DFT results

Formula; Symmetry; System; Functional; Remark; Magnetic moment per atom [μB/atom]; experimental value
Mn2CrO6; Cmce, no. 64; isolated sheet, 2L; LDA+U; -; 0.89; -
gupeiite (triiron silicide); -; -; PBE; -; 1.25; saturation moment per atom = 1.2 μB (DO3, extrapolated to 0 K)
VPt3; Pm-3m; (111) surface, 9.0 Å film; LDA; -; 0.20; -
(100)-oriented CoMnSi surface; Pnma, no. 62; film thickness 5.6 Å; LDA; -; 1.25; -
CeRuPO; P4/nmm; (100) surface, 4.0 Å film; PBEsol; -; 0.10; -
(110)-oriented CsCl-type FeCo surface; -; film thickness 6.0 Å; r2SCAN; -; 2.35; -
Fe4Ba2P3Br3; Amm2, no. 38; -; LDA; -; 0.81; -
CrPS4; -; sheet; PBE; -; 0.50; -
CuAl2-type chromium diantimonide; I4/mcm, no. 140; -; r2SCAN; -; 0.78; saturation moment per atom = 0.4 μB (saturation moment)
(110)-oriented Au2Mn surface; I4/mmm, no. 139; film thickness 4.7 Å; PBEsol; -; 1.46; -
CdCl2-type nickel chloride; R-3m, no. 166; isolated sheet, 2L; PBE; -; 0.67; -
SnVSe4; P2/m, no. 10; isolated sheet, 1L; PBE+D3(BJ); -; 0.15; -
(100)-oriented RuMnLaSi2 surface; I-4m2, no. 119; film thickness 8.1 Å; PBEsol; -; 0.53; -
IrCo3; Pm-3m, no. 221; -; PBE; -; 1.20; -
(110)-oriented CsCl-type iron monoaluminide surface; -; film thickness 6.0 Å; PBEsol; -; 0.80; -
(10-10)-oriented PdCo surface; R-3m, no. 166; film thickness 6.2 Å; PBE; -; 1.12; -
CrPtTe2; P-3m1; (11-20) surface, 8.3 Å film; LDA; -; 0.72; -
(001)-oriented PtCoFe2 surface; Cmcm, no. 63; film thickness 8.1 Å; PBEsol; -; 1.95; -
(001)-oriented RuFe surface; Fd-3m, no. 227; film thickness 5.5 Å; optB88-vdW; not the ground state; 1.33; -
cobalt aluminide; R-3m, no. 166; -; LDA; -; 0.23; -
(11-20)-oriented nickel metaphosphate surface; P-31m, no. 162; film thickness 9.0 Å; LDA+U; not the ground state; 0.22; -
Ge2MoCrTe6; R3, no. 146; isolated sheet, 1L; PBE+D3(BJ); -; 0.59; -
Fe2BaP2O8; P-1, no. 2; -; PBE; -; 0.62; -
titanium nitride; -; (11-20) thin film, approx. thickness 7 Å, Cr instead of the outermost Ti; PBEsol; -; 0.37; -
cobalt; -; (0001) thin film, approx. thickness 10 Å, Cu instead of the outermost Co; LDA; -; 0.89; -
CoSO; P3m1, no. 156; -; PBE+D3(BJ); -; 0.07; -
MoFe2B4; Immm; -; r2SCAN; -; 0.29; -
NiFe; C2; -; r2SCAN; -; 1.75; NiFe (alloy, Fm-3m): saturation moment per atom = 1.64 μB (magnetic induction)
(001)-oriented Cu2Co3 surface; Immm, no. 71; film thickness 6.3 Å; vdW-DF-cx; -; 0.99; -
1T-vanadium ditelluride; -; isolated sheet, 2L; PBE+D3(BJ); -; 0.23; -
L12 PdFe3; -; -; PBE; -; 2.13; -
(110)-oriented L10 PdNi surface; -; film thickness 9.4 Å; PBE; -; 0.56; -